molybdenum rhenium telluride (MoReTe4), ultrathin sheet; DFT (r2SCAN); near-Fermi-level density of states (DOS, window half-width ≈ 0.2 eV): 0.338 states/eV per atom
Se1 Te1 V1, ultrathin sheet, uniaxial strain of +3% parallel to the shortest primitive vector, no Poisson relaxation; DFT-PBE; valence band maximum below the vacuum level: 5.33 eV
ScN (scandium nitride) (#225); DFT-PBEsol; atomic volume: 11.1 Å³/atom [experiment: volume = 10.94 Å³/atom (diffraction)]
lead titanium tantalum oxide (Pb2TiTaO6) (#123), +0.8% uniaxial strain parallel to [110]; DFT (LDA) (remark: doubtful); maximum local spin moment: 0.000 Bohr magnetons
Sc5GaN6 (C2/m); DFT-PBE (remark: doubtful: it includes the strain energy of another functional's geometry); formation energy from the elements: -1.57 eV per atom
CdSiN2 (R3m), at 8 GPa; PBEsol+D3(BJ); calculated VBM–CBM gap: 0.00 eV
Cd4ZnO5 (R-3m); SevenNet-0 (machine-learned potential); formation energy from the elements: -1.08 eV per atom
tungsten vanadium molybdenum oxide (WV2MoO10), ultrathin sheet, biaxial in-plane strain ε = +1%; DFT-PBE; valence band maximum below the vacuum level: 5.61 eV
O8 Si2 Ti1 Zr1 (#6); DFT-PBEsol (remark: doubtful); directional harmonic mean hole mass ⟨1/m_h*⟩⁻¹: 2.061 mₑ
HfZrGe2O8 (C222); DFT (r2SCAN) (remark: doubtful); directional harmonic mean hole mass ⟨1/m_h*⟩⁻¹: 4.619 mₑ
B1 Ga1 Sb2 (#115); PET-OMAD-S (machine-learned potential); atomic volume: 22.7 Å³/atom
Ru-Cu compound Ru7Cu (#123); PET-OMat-S (machine-learned potential); c11: 423.8 GPa; c12: 91.35 GPa; c13: 233.3 GPa; c33: 356.4 GPa; c44: 126.7 GPa
Pt1 S2 Se2 Zr1 (#156), [0001]–[1-100] shear strain: +2.25%; PBE+D3(BJ); calculated VBM–CBM gap: 0.00 eV
In1 S2 Si2 V1 (#99); revTPSS; near-Fermi-level density of states (DOS, window half-width ≈ 0.2 eV): 0.448 states/eV per atom; near-E_F spin polarization: 53.16 %; maximum local spin moment: 0.841 Bohr magnetons
1T-tin diselenide (#164); PBEsol+D3; atomic volume: 24.6 Å³/atom [experiment: volume = 25.73 Å³/atom (diffraction)]
Gd-Y-Bi compound GdYBi2 (#166), using the GdYSb2 cell parameters; PBEsol+U; magnetic moment: 1.76 μB/atom
cobalt titanium oxide (CoTi2O4) (#227), using the CoCr2O4 cell parameters; DFT (r2SCAN); near-Fermi-level density of states (DOS, window half-width ≈ 0.4 eV): 0.432 states/eV per atom; near-E_F spin polarization: -74.70 %; maximum local spin moment: 2.396 Bohr magnetons
hafnium zirconium oxide (Hf3ZrO8) (#221); DFT (r2SCAN); atomic volume: 10.7 Å³/atom
PdPtSe2 (R3m), on the lattice of PdPtTe2; DFT (LDA); near-Fermi-level density of states (DOS, window half-width ≈ 0.2 eV): 0.591 states/eV per atom; average band velocity magnitude at E_F: 5.456 10⁵ m/s
LiOH (lithium hydroxide) (#129), -1% equibiaxial strain in (001); PBE+D3(BJ) (remark: without LO-TO splitting); highest phonon wavenumber at q = 0 (without LO–TO splitting): 3785 cm-1 [experiment: unstrained LiOH (P4/nmm): highest zone-centre phonon = 3678 cm⁻¹ (powder, infrared absorption)]
K2GeF6 (potassium hexafluorogermanate) (#164), +0.5% uniaxial strain parallel to [0001]; MACE-MPA-0+D3(BJ) (machine-learned potential); atomic volume: 14.5 Å³/atom [experiment: unstrained K2GeF6 (P-3m1): volume = 14.13 Å³/atom (diffraction)]
MnFe (P4/mmm), +1.6% uniaxial strain along [001]; MACE-MPA-0 (machine-learned potential); atomic volume: 10.8 Å³/atom
Li-Au-Cu compound LiAuCu (#74); DFT-PBE; lattice constant a: 4.919 Å; b lattice parameter: 5.512 Å; c-axis length: 7.257 Å; crystal density: 9.028 g/cm³; ⟨d_NN⟩: 2.669 Å
indium gallium oxide (InGaO3) (#155), -1% equibiaxial strain in (11-20); optB88-vdW; conduction-band effective mass: 0.17 mₑ